## Ti$_{4}$C$_{3}$N in Pm$\bar{3}$m, cubic, ε$_{biax}$ = -0.8% in the (001) plane
DFT-PBEsol results
density of states within about 0.2 eV of the Fermi level: 0.220 states/eV per atom
energy relative to the unstrained cell: 2.640 meV/atom
mean in-plane stress, positive in tension: -5.396 GPa

## MnCo$_{2}$TiO$_{6}$ in R3, rhombohedral
DFT-PBEsol results
formation energy: -1.8 eV per atom

## Ge-I
DFT-PBE results
bulk modulus: 59 GPa
expt.: bulk modulus 74.9 GPa (diamond structure, 295 K)

## BiSbS3, sheet
PBE0@PBE results
theoretical band gap: 2.0 eV

## PbTiCl3I3, sheet, -1.6% biaxial strain in its plane
DFT-PBEsol results
ionization energy: 6.3 eV

## cubic Mg$_{2}$Ge
PET-OMAD-S (machine-learned potential) results
volume: 21 Å³ per atom

## B2 ScRu in Pm$\bar{3}$m, cubic
DFT-r2SCAN results
volume: 16 Å³ per atom
expt.: volume 16.43 Å³/atom (diffraction)

## ZrTa$_{2}$N$_{3}$ in P$\bar{3}$m1, trigonal
optB88-vdW results
volume: 11 Å³ per atom

## LiMnS$_{2}$ in R$\bar{3}$m, rhombohedral, ε$_{biax}$ = -2.25% in the (10$\bar{1}$0) plane
DFT-PBE results
remark: not the ground state
magnetic moment: 1.0 μB per atom

## fcc Ni
DFT (LDA) results
magnetic moment: 0.6 μB per atom
expt.: saturation moment per atom 0.606 μB (fcc, 0 K)

## SbPF$_{10}$ in P$\bar{1}$, triclinic, same cell size and shape as BiPF$_{10}$
PBE0@PBE results
theoretical band gap: 7.2 eV

## Li$_{3}$SrGaTe$_{4}$ in P$\bar{4}$3m, cubic
DFT-HSE06 results
theoretical smallest direct gap: 1.681 eV

## InCuO in P2/c, monoclinic, +3% uniaxial deformation along [100]
MACE-MPA-0 (machine-learned potential) results
remark: doubtful: it relaxed to a cell whose proportions differ from the given one's by over 8%
volume: 18 Å³ per atom

## ordered GaP$_{0.2}$As$_{0.6}$Sb$_{0.2}$ in Cm, monoclinic
GFN1-xTB (tight binding) results
shear modulus (Hill average): 29.66 GPa
Young's modulus (Hill average): 76.10 GPa
Poisson's ratio (Hill average): 0.283
Vickers hardness (empirical estimate): 4.478 GPa
longitudinal speed of sound in a polycrystal: 4.471 km/s
transverse speed of sound in a polycrystal: 2.459 km/s

## Cs$_{2}$Li$_{2}$SiO$_{4}$ in P$\bar{1}$, triclinic, ε$_{biax}$ = -2.4% in the (100) plane
PET-OMat-S+D3(BJ) (machine-learned potential) results
volume: 15 Å³ per atom

## FeCoSi$_{4}$ in R$\bar{3}$m, rhombohedral, ε$_{biax}$ = +2.4% in the (0001) plane
LAK results
density of states within about 0.2 eV of the Fermi level: 0.548 states/eV per atom

## NaCl-type LaS
PET-OMAD-S (machine-learned potential) results
shear modulus (Hill average): 29.39 GPa
Young's modulus (Hill average): 80.43 GPa
elastic constant C11: 200.2 GPa
elastic constant C12: 52.49 GPa
elastic constant C44: 14.07 GPa
Poisson's ratio (Hill average): 0.368

## PbHgTe$_{2}$ in R$\bar{3}$m, rhombohedral
DFT-r2SCAN results
formation energy: -0.2 eV per atom

## Sn$_{2}$SbBr in P$\bar{6}$m2, hexagonal
PET-OMAD-S (machine-learned potential) results
bulk modulus: 37 GPa

## FeSe in P4/nmm, tetragonal, ε$_{biax}$ = -1% in the (001) plane
rev-vdW-DF2 results
remark: doubtful
volume: 18 Å³ per atom
expt.: unstrained FeSe (P4/nmm): volume 19.66 Å³/atom (295 K, diffraction)

## Gd$_{2}$O$_{3}$ in P$\bar{4}$m2, tetragonal
rigid-ion Morse (force field) results
energy relative to the C2/m structure: 312.9 meV/atom

## BaTiO$_{3}$ in Amm2, orthorhombic
DFT-PBEsol results
lowest optical phonon at the zone centre (negative if imaginary): -77.92 cm⁻¹
mean electronic relative permittivity: 6.026
long-wavelength refractive index (mean over directions): 2.455
expt.: refractive index 2.395 (orthorhombic, at 589 nm, least principal value); BaTiO3 (P4mm): electronic permittivity 5.8 (from n squared)

## Sc2BiAlO6 in R3, +1% uniaxial strain along [0001]
DFT-PBEsol results
volume: 12 Å³ per atom

## MnZnS$_{2}$ in Cm, monoclinic, ε$_{biax}$ = +1.5% in the (001) plane
DFT-PBEsol results
volume: 20 Å³ per atom

## KS in P6$_{3}$/mmc, hexagonal
DFT-PBEsol results
lowest optical phonon at the zone centre (negative if imaginary): 57.18 cm⁻¹
mean electronic relative permittivity: 3.461
long-wavelength refractive index (mean over directions): 1.861

## hcp Ca in P63/mmc
DFT (LDA) results
volume: 38 Å³ per atom
expt.: Ca (Fm-3m): volume 43.63 Å³/atom (299 K, diffraction)

## ordered Ge$_{0.25}$Si$_{0.75}$O$_{2}$ in Immm, orthorhombic, ε$_{biax}$ = +2.25% in the (001) plane
RPBE+D3 results
energy relative to the unstrained cell: 18.14 meV/atom
mean in-plane stress, positive in tension: 15.59 GPa

## TaNbC in P3m1, +4.5% biaxial strain in the (10-10) plane
DFT-PBEsol results
volume: 14 Å³ per atom

## TiCoNiSi$_{2}$ in I$\bar{4}$m2, tetragonal
PET-OMat-S (machine-learned potential) results
remark: without LO-TO splitting
highest zone-center phonon: 541 cm⁻¹

## ordered Li$_{3}$P$_{0.5}$As$_{0.5}$ in P$\bar{6}$m2, hexagonal
HSE06@PBE results
theoretical band gap: 1.3 eV

## V6Ni6B in Fd-3m
DFT-PBE results
formation energy: -0.1 eV per atom

## ordered Cd$_{0.2}$Hg$_{0.2}$Zn$_{0.6}$Se in Imm2, orthorhombic
DFT-r2SCAN results
hole mass (harmonic mean over directions): 0.206 m_e